Boltzmann equation in PET-MAD, on a structure that the potential relaxed and DFT didn't run on Mg2CdZnS4 in I-42m, #121, temperature: 300 finished: directionally averaged lattice contribution to the thermal conductivity at 300 K (MLFF + BTE) = 10.47 W m-1 K-1, phonon thermal conductivity in the direction of highest conductivity at 300 K from Boltzmann transport calculations with an ML potential = 11.56 W m-1 K-1, Boltzmann-transport lattice thermal conductivity κ_l along the poorest-conducting direction at 300 K from a machine-learned force field = 8.29 W m-1 K-1, ratio of largest to smallest principal lattice thermal conductivity at 300 K from the phonon Boltzmann equation with a machine-learnt potential = 1.39, directionally averaged lattice thermal conductivity κ_L of the isotopically pure crystal at 300 K from the phonon BTE with an ML potential = 10.83 W m-1 K-1, mode-averaged relative phonon linewidth ⟨Γ/ω⟩ (MLFF + BTE, 300 K) = 1.10 %
Boltzmann equation in PET-OMat, on a structure that the potential relaxed and DFT didn't run on Co2FeO4 in P4122, temperature: 300, grain: 50 finished: directionally averaged lattice contribution to the thermal conductivity at 300 K (MLFF + BTE) = 25.69 W m-1 K-1, phonon thermal conductivity in the direction of highest conductivity at 300 K from Boltzmann transport calculations with an ML potential = 28.12 W m-1 K-1, Boltzmann-transport lattice thermal conductivity κ_l along the poorest-conducting direction at 300 K from a machine-learned force field = 24.48 W m-1 K-1, ratio of largest to smallest principal lattice thermal conductivity at 300 K from the phonon Boltzmann equation with a machine-learnt potential = 1.15, directionally averaged lattice thermal conductivity κ_L of the isotopically pure crystal at 300 K from the phonon BTE with an ML potential = 25.74 W m-1 K-1, mode-averaged relative phonon linewidth ⟨Γ/ω⟩ (MLFF + BTE, 300 K) = 0.80 %
Boltzmann equation in PET-MAD, on a structure that the potential relaxed and DFT didn't run on ZnSiAs2 in I-42d, temperature: 300 finished: directionally averaged lattice contribution to the thermal conductivity at 300 K (MLFF + BTE) = 24.59 W m-1 K-1, phonon thermal conductivity in the direction of highest conductivity at 300 K from Boltzmann transport calculations with an ML potential = 25.31 W m-1 K-1, Boltzmann-transport lattice thermal conductivity κ_l along the poorest-conducting direction at 300 K from a machine-learned force field = 23.15 W m-1 K-1, ratio of largest to smallest principal lattice thermal conductivity at 300 K from the phonon Boltzmann equation with a machine-learnt potential = 1.09, directionally averaged lattice thermal conductivity κ_L of the isotopically pure crystal at 300 K from the phonon BTE with an ML potential = 25.60 W m-1 K-1, mode-averaged relative phonon linewidth ⟨Γ/ω⟩ (MLFF + BTE, 300 K) = 0.47 %; vs measured: thermal conductivity 14 W/(m K) (298 K)
Boltzmann equation in PET-OMat, on a structure that the potential relaxed and DFT didn't run on K2Cu3Ge5O14 in P-1, temperature: 300 (remark: without scattering by spins) finished: directionally averaged lattice contribution to the thermal conductivity at 300 K (MLFF + BTE) = 1.51 W m-1 K-1, phonon thermal conductivity in the direction of highest conductivity at 300 K from Boltzmann transport calculations with an ML potential = 2.17 W m-1 K-1, Boltzmann-transport lattice thermal conductivity κ_l along the poorest-conducting direction at 300 K from a machine-learned force field = 0.77 W m-1 K-1, ratio of largest to smallest principal lattice thermal conductivity at 300 K from the phonon Boltzmann equation with a machine-learnt potential = 2.80, directionally averaged lattice thermal conductivity κ_L of the isotopically pure crystal at 300 K from the phonon BTE with an ML potential = 1.52 W m-1 K-1, phonon thermal conductivity along a at 300 K from the BTE with MLIP force constants = 1.21 W m-1 K-1
Boltzmann equation in PET-MAD, on a structure that the potential relaxed and DFT didn't run on GePN3 in P2_1, #4, temperature: 300 finished: directionally averaged lattice contribution to the thermal conductivity at 300 K (MLFF + BTE) = 48.57 W m-1 K-1, phonon thermal conductivity in the direction of highest conductivity at 300 K from Boltzmann transport calculations with an ML potential = 54.40 W m-1 K-1, Boltzmann-transport lattice thermal conductivity κ_l along the poorest-conducting direction at 300 K from a machine-learned force field = 39.02 W m-1 K-1, ratio of largest to smallest principal lattice thermal conductivity at 300 K from the phonon Boltzmann equation with a machine-learnt potential = 1.39, directionally averaged lattice thermal conductivity κ_L of the isotopically pure crystal at 300 K from the phonon BTE with an ML potential = 51.11 W m-1 K-1, mode-averaged relative phonon linewidth ⟨Γ/ω⟩ (MLFF + BTE, 300 K) = 0.54 %
Boltzmann equation in PET-MAD, on a structure that the potential relaxed and DFT didn't run on chalcopyrite silver aluminum telluride, temperature: 300 finished: directionally averaged lattice contribution to the thermal conductivity at 300 K (MLFF + BTE) = 2.40 W m-1 K-1, phonon thermal conductivity in the direction of highest conductivity at 300 K from Boltzmann transport calculations with an ML potential = 2.47 W m-1 K-1, Boltzmann-transport lattice thermal conductivity κ_l along the poorest-conducting direction at 300 K from a machine-learned force field = 2.26 W m-1 K-1, ratio of largest to smallest principal lattice thermal conductivity at 300 K from the phonon Boltzmann equation with a machine-learnt potential = 1.09, directionally averaged lattice thermal conductivity κ_L of the isotopically pure crystal at 300 K from the phonon BTE with an ML potential = 2.41 W m-1 K-1, mode-averaged relative phonon linewidth ⟨Γ/ω⟩ (MLFF + BTE, 300 K) = 1.80 %
Boltzmann equation in PET-OMat, on a structure that the potential relaxed and DFT didn't run on ZnNiMnO4 in Imma, #74, temperature: 300 finished: directionally averaged lattice contribution to the thermal conductivity at 300 K (MLFF + BTE) = 17.82 W m-1 K-1, phonon thermal conductivity in the direction of highest conductivity at 300 K from Boltzmann transport calculations with an ML potential = 20.68 W m-1 K-1, Boltzmann-transport lattice thermal conductivity κ_l along the poorest-conducting direction at 300 K from a machine-learned force field = 14.88 W m-1 K-1, ratio of largest to smallest principal lattice thermal conductivity at 300 K from the phonon Boltzmann equation with a machine-learnt potential = 1.39, directionally averaged lattice thermal conductivity κ_L of the isotopically pure crystal at 300 K from the phonon BTE with an ML potential = 18.22 W m-1 K-1, mode-averaged relative phonon linewidth ⟨Γ/ω⟩ (MLFF + BTE, 300 K) = 1.08 %
Boltzmann equation in PET-MAD, on a structure that the potential relaxed and DFT didn't run on magnesium silicon nitride in Pna2_1, #33, temperature: 300 finished: directionally averaged lattice contribution to the thermal conductivity at 300 K (MLFF + BTE) = 48.51 W m-1 K-1, phonon thermal conductivity in the direction of highest conductivity at 300 K from Boltzmann transport calculations with an ML potential = 49.62 W m-1 K-1, Boltzmann-transport lattice thermal conductivity κ_l along the poorest-conducting direction at 300 K from a machine-learned force field = 46.47 W m-1 K-1, ratio of largest to smallest principal lattice thermal conductivity at 300 K from the phonon Boltzmann equation with a machine-learnt potential = 1.07, directionally averaged lattice thermal conductivity κ_L of the isotopically pure crystal at 300 K from the phonon BTE with an ML potential = 50.56 W m-1 K-1, mode-averaged relative phonon linewidth ⟨Γ/ω⟩ (MLFF + BTE, 300 K) = 0.46 %
Boltzmann equation in PET-MAD, on a structure that the potential relaxed and DFT didn't run on Lu2O3 in C2/m, temperature: 300, grain: 20 finished: directionally averaged lattice contribution to the thermal conductivity at 300 K (MLFF + BTE) = 4.26 W m-1 K-1, phonon thermal conductivity in the direction of highest conductivity at 300 K from Boltzmann transport calculations with an ML potential = 4.84 W m-1 K-1, Boltzmann-transport lattice thermal conductivity κ_l along the poorest-conducting direction at 300 K from a machine-learned force field = 3.90 W m-1 K-1, ratio of largest to smallest principal lattice thermal conductivity at 300 K from the phonon Boltzmann equation with a machine-learnt potential = 1.24, directionally averaged lattice thermal conductivity κ_L of the isotopically pure crystal at 300 K from the phonon BTE with an ML potential = 4.27 W m-1 K-1, mode-averaged relative phonon linewidth ⟨Γ/ω⟩ (MLFF + BTE, 300 K) = 3.43 %; vs measured: Lu2O3 (bixbyite, Ia-3): thermal conductivity 12.5 W/(m K) (298 K)
Boltzmann equation in PET-OMat, on a structure that the potential relaxed and DFT didn't run on Ac5Pd2O12 in C2/m, temperature: 300 (remark: without scattering by electrons or spins) finished: directionally averaged lattice contribution to the thermal conductivity at 300 K (MLFF + BTE) = 6.09 W m-1 K-1, phonon thermal conductivity in the direction of highest conductivity at 300 K from Boltzmann transport calculations with an ML potential = 8.55 W m-1 K-1, Boltzmann-transport lattice thermal conductivity κ_l along the poorest-conducting direction at 300 K from a machine-learned force field = 4.19 W m-1 K-1, ratio of largest to smallest principal lattice thermal conductivity at 300 K from the phonon Boltzmann equation with a machine-learnt potential = 2.04, directionally averaged lattice thermal conductivity κ_L of the isotopically pure crystal at 300 K from the phonon BTE with an ML potential = 6.17 W m-1 K-1, phonon thermal conductivity along a at 300 K from the BTE with MLIP force constants = 5.37 W m-1 K-1
Boltzmann equation in PET-MAD, on a structure that the potential relaxed and DFT didn't run on silver thiogallate in I-42d, #122, temperature: 300 finished: directionally averaged lattice contribution to the thermal conductivity at 300 K (MLFF + BTE) = 0.99 W m-1 K-1, phonon thermal conductivity in the direction of highest conductivity at 300 K from Boltzmann transport calculations with an ML potential = 1.05 W m-1 K-1, Boltzmann-transport lattice thermal conductivity κ_l along the poorest-conducting direction at 300 K from a machine-learned force field = 0.88 W m-1 K-1, ratio of largest to smallest principal lattice thermal conductivity at 300 K from the phonon Boltzmann equation with a machine-learnt potential = 1.18, directionally averaged lattice thermal conductivity κ_L of the isotopically pure crystal at 300 K from the phonon BTE with an ML potential = 1.00 W m-1 K-1, mode-averaged relative phonon linewidth ⟨Γ/ω⟩ (MLFF + BTE, 300 K) = 4.06 %; vs measured: thermal conductivity 0.015 W/(cm K) (chalcopyrite)
Boltzmann equation in PET-MAD, on a structure that the potential relaxed and DFT didn't run on scandium disilicate in C2/m, #12, temperature: 300 finished: directionally averaged lattice contribution to the thermal conductivity at 300 K (MLFF + BTE) = 10.22 W m-1 K-1, phonon thermal conductivity in the direction of highest conductivity at 300 K from Boltzmann transport calculations with an ML potential = 11.03 W m-1 K-1, Boltzmann-transport lattice thermal conductivity κ_l along the poorest-conducting direction at 300 K from a machine-learned force field = 9.43 W m-1 K-1, ratio of largest to smallest principal lattice thermal conductivity at 300 K from the phonon Boltzmann equation with a machine-learnt potential = 1.17, directionally averaged lattice thermal conductivity κ_L of the isotopically pure crystal at 300 K from the phonon BTE with an ML potential = 10.24 W m-1 K-1, mode-averaged relative phonon linewidth ⟨Γ/ω⟩ (MLFF + BTE, 300 K) = 1.81 %; vs measured: thermal conductivity 9.3 W/(m K) (polycrystal, 295 K, steady-state thermoreflectance)